Computed values

Calculations on lutetium trifluoride (#167) with r²SCAN+U+rVV10 yield a ρ of 5.99 g/cm3. Experimentally, LuF3 (orthorhombic, Pnma) has a density of 8.3 g/cm³ (298 K).

With r²SCAN+rVV10, we obtain for NbSeCl$_3$ (#13) a volume of 24.8 Å³ per atom. Experiment gives it a volume of 25.03 Å³/atom (293 K, diffraction).

Calculations on Cs$_2$AuInBr$_6$ (#139) with hybrid DFT (HSE06) yield a calculated min. direct gap of 1.70 eV.

With rev-vdW-DF2, we obtain for Tl$_2$TaNb$_2$S$_6$ (#155) an E$_{form}$ of -1.06 eV per atom.

Calculations on CuAl2AsSe2 (I-4m2) with hybrid DFT (HSE06) yield a calculated VBM–CBM gap of 1.83 eV.

With DFT (r2SCAN), we obtain for α-PbO2 (Pbcn) (no spin) a ρ of 9.66 g/cm3, a cohesion energy of 3.80 eV per atom and a Fermi-level density of states of 0.02 per eV per atom. Experiment gives PbO2 (P42/mnm) a cohesive energy of 232 kcal/mol. Experiment gives PbO2 (α (columbite), Pbcn) a density of 9.8 g/cm³ (X-ray).

With DFT (r2SCAN), we obtain for CrReRuP (#82) an E$_{form}$ of -0.29 eV per atom.

Calculations on Na$_2$CaPbO$_4$ (#13) with PBEsol, harmonic yield a lowest Γ-point optical phonon frequency (PBEsol, negative if imaginary) of 82 cm⁻¹, a highest zone-centre vibrational frequency in PBEsol neglecting LO–TO splitting of 478 cm⁻¹, a minimum phonon wavenumber over wave vectors that double the unit cell (DFT-PBEsol, negative when imaginary) of 53 cm⁻¹, a largest imaginary phonon frequency from PBEsol (shown as negative, 0 if none) of 0 cm⁻¹, a maximum phonon frequency (PBEsol) of 514 cm⁻¹ and a PBEsol mean phonon frequency ⟨ω⟩ of 266 cm⁻¹.

Calculations on Mn$_3$CdN (#221) with DFT (r2SCAN) yield an E$_{form}$ of -0.30 eV per atom.

With r²SCAN+U, we obtain for Li$_3$V$_5$O$_8$ (#10) a ρ of 4.58 g/cm3 and a ΔE vs. competing phases of -3 meV atom⁻¹.

Calculations on NaLiScF5 (Cmc21) with DFT (r2SCAN) yield a magnetic moment of 0.00 Bohr magnetons per atom.

With hybrid DFT (HSE06), we obtain for LiAlSiO4 (I212121) a calculated VBM–CBM gap of 6.87 eV.